Simulation summary

## Ta2CAs (P63/mmc)
r2SCAN results
shear modulus G: 109 GPa
modulus of elasticity: 281 GPa

## europium hafnium oxide Eu2HfO5 (Imm2, No. 44)
the Hubbard-I limit (on PBEsol, with multiplets scaled to measurement) results
ΔCT (occupied bands → 4f states): 3.2 eV
Hubbard-I lanthanide valency: 3

## copper tin telluride Cu2SnTe3 (Imm2, No. 44)
r2SCAN+rVV10 results
formation enthalpy: -0.15 eV atom⁻¹
experiment: Cu2SnTe3 (phase not stated): formation enthalpy -118.7 kJ/mol, or -0.205 eV/atom (298 K, EMF)

## Ni-Mo-Ga compound Ni2MoGa (I4/mmm, No. 139)
PBE results
total magnetic moment per atom: 0.00 μB per atom

## cesium telluride Cs8Te3 (Pm-3m, No. 221)
r2SCAN results
total magnetic moment per atom: 0.00 μB per atom

## strontium iron oxide Sr4Fe4O11 (P4/mmm, No. 123)
r2SCAN+U results
ρ: 5.34 g/cm³

## Cs2MgFe(CN)6 (Fm-3m, No. 225)
r2SCAN results
V/N: 17.5 A^3/atom

## CoP2 (Pnnm), no spin
PBE results
shear modulus G: 113 GPa
modulus of elasticity: 276 GPa